Simulation summary

formula, symmetry, case, measured, method, result
AgHV2O6, R3, -, -, GGA-PBEsol, lattice constant a 4.778 Å; lattice constant c 15.80 Å; density 4.891 g/cm³; mean distance to the nearest neighbour 1.694 Å
monoclinic GeSi₃O₈, P2/m, +1% uniaxial strain along [100], -, GGA-PBEsol, lattice constant a 4.290 Å; lattice constant b 2.730 Å; lattice constant c 8.482 Å; density 4.763 g/cm³; mean distance to the nearest neighbour 1.792 Å; shortest distance from Si to its first shell of neighbours 1.773 Å
monoclinic MgZn₂O₃, Cm, -, -, LDA, lattice constant a 11.63 Å; lattice constant b 3.218 Å; lattice constant c 7.555 Å; density 4.928 g/cm³; mean distance to the nearest neighbour 1.944 Å; β of the conventional cell 104.4 °
hexagonal Co₂Si, P6₃/mmc, at 10 GPa, "Co2Si (C37, Pnma) at ambient pressure: density = 7.28 g/cm³", GGA-PBE, lattice constant a 3.852 Å; lattice constant c 4.827 Å; density 7.814 g/cm³; mean distance to the nearest neighbour 2.287 Å; mean distance from the Co site to its first shell of neighbours 2.463 Å
monoclinic CaCH₂O₃Cl, C2/m, -1% biaxial strain in the (001) plane, "CaCH2O3Cl (C2/m): b = 7.38 Å (single crystal, 297 K, single-crystal X-ray diffraction, on the paper's own axes)", r²SCAN, lattice constant a 9.707 Å; lattice constant b 7.260 Å; lattice constant c 6.905 Å; density 2.458 g/cm³; mean distance to the nearest neighbour 1.408 Å; shortest distance from Ca to its first shell of neighbours 2.419 Å
Fe2AsSb, Amm2, +3% biaxial strain in the (001) plane, -, GGA-PBEsol, lattice constant a 5.124 Å; lattice constant b 11.68 Å; lattice constant c 6.186 Å; density 8.297 g/cm³; mean distance to the nearest neighbour 2.426 Å; shortest distance from As to its first shell of neighbours 2.345 Å
orthorhombic InPO₄, Pnma, +2.4% uniaxial strain along [010], "unstrained InPO4 (orthorhombic, Cmcm): density = 4.9 g/cm³ (298 K)", r²SCAN, lattice constant a 8.866 Å; lattice constant b 7.093 Å; lattice constant c 4.802 Å; density 4.614 g/cm³; mean distance to the nearest neighbour 1.621 Å; shortest distance from In to its first shell of neighbours 2.057 Å
rhombohedral BaTiO₃, R3m, +3% biaxial strain in the (0001) plane, "unstrained BaTiO3 (R3m): a = 5.654, c = 6.954 Å (diffraction); unstrained BaTiO3 (phase II): density = 6.02 g/cm³ (calculated density, as from X-ray cell)", GGA-PBE, lattice constant a 5.921 Å; lattice constant c 7.058 Å; density 5.422 g/cm³; mean distance to the nearest neighbour 2.053 Å; shortest distance from O to its first shell of neighbours 1.863 Å; longest distance from O to its first shell of neighbours 1.863 Å
tetragonal B₂NAs, P-4m2, -0.5% uniaxial strain along [001], -, GGA-PBE, lattice constant a 3.001 Å; lattice constant c 4.284 Å; density 4.757 g/cm³; mean distance to the nearest neighbour 1.786 Å; shortest distance from N to its first shell of neighbours 1.720 Å; longest distance from N to its first shell of neighbours 1.720 Å
MgZnO2, Cm, +1.5% uniaxial strain along [010], -, GGA-PBE, lattice constant a 10.80 Å; lattice constant b 3.323 Å; lattice constant c 11.20 Å; density 4.097 g/cm³; mean distance to the nearest neighbour 1.992 Å; shortest distance from O to its first shell of neighbours 1.984 Å
monoclinic HfTiN₂, C2/m, -, -, r²SCAN, lattice constant a 10.29 Å; lattice constant b 3.106 Å; lattice constant c 5.412 Å; density 9.922 g/cm³; mean distance to the nearest neighbour 2.152 Å; β of the conventional cell 99.97 °
tetragonal SrCaTi₂O₆, P4/mmm, at 5 GPa, -, GGA-PBE, lattice constant a 3.876 Å; lattice constant c 7.748 Å; density 4.556 g/cm³; mean distance to the nearest neighbour 2.090 Å; shortest distance from O to its first shell of neighbours 1.913 Å; longest distance from O to its first shell of neighbours 1.962 Å
trigonal HfTaSnS₆, P3m1, at 4 GPa, -, PBE+D3(BJ), lattice constant a 3.478 Å; lattice constant c 16.48 Å; density 6.449 g/cm³; mean distance to the nearest neighbour 2.503 Å
trigonal TiSiC₂, P3m1, -2.4% uniaxial strain along [1-100], -, GGA-PBE, lattice constant a 3.160 Å; lattice constant c 10.65 Å; density 3.549 g/cm³; mean distance to the nearest neighbour 1.928 Å; shortest distance from Ti to its first shell of neighbours 1.979 Å; longest distance from Ti to its first shell of neighbours 2.098 Å
CdMgSSe, P3m1, +1.5% biaxial strain in the (0001) plane, -, GGA-PBE, lattice constant a 4.290 Å; lattice constant c 6.743 Å; density 3.827 g/cm³; mean distance to the nearest neighbour 2.534 Å; shortest distance from Mg to its first shell of neighbours 2.467 Å; longest distance from Mg to its first shell of neighbours 2.603 Å
WMo3S6Te2, Imm2, -1.5% biaxial strain in the (010) plane, -, r2SCAN+D3(BJ), lattice constant a 3.202 Å; lattice constant b 26.56 Å; lattice constant c 5.513 Å; density 6.511 g/cm³; mean distance to the nearest neighbour 2.442 Å; shortest distance from Te to its first shell of neighbours 2.691 Å